Computed values

monoclinic Ag2CdSiSeTe3 in Cm, ε_biax = -2.4% in the (100) plane by HISS => calculated band-gap energy 1.59 eV
21R-SiC, uniaxial strain ∥ [1-100]: +1.2% by r2SCAN meta-GGA (remark: without LO-TO splitting) => maximum zone-center phonon frequency (no LO-TO splitting) 956 1/cm; vs experiment: unstrained SiC (3-layer polytype, F-43m): highest zone-centre phonon = 795 cm⁻¹ (Raman)